With r²SCAN, we obtain for AuCaP in P6<sub>3</sub>/mmc a volume per atom of 21 Å³/atom. As measured, it has a volume of 20.47 Å³/atom (diffraction).

Calculations on GeO<sub>4</sub>Sn in Cmmm with r2SCAN+rVV10 yield a volume per atom of 11 Å³/atom.

With r2SCAN+rVV10, we obtain for AgS<sub>2</sub> in Pa-3 a volume per atom of 19 Å³/atom.

Calculations on Ag<sub>2</sub>GeHgS<sub>3</sub>Se in Pc with r2SCAN+rVV10 yield a volume per atom of 23 Å³/atom.

Calculations on zinc monoselenide (ZnSe) in Fm-3m with r²SCAN yield a volume per atom of 19 Å³/atom. In the lab, ZnSe (F-43m) shows a volume of 22.55 Å³/atom (diffraction).

With r²SCAN, we obtain for GeO<sub>3</sub>Ra in R-3m a volume per atom of 14 Å³/atom.

With r²SCAN, we obtain for Ti3Si4 in Cmcm a volume per atom of 15 Å³/atom.

With vdW-DF3-opt2, we obtain for GeInS in R-3m a volume per atom of 26 Å³/atom.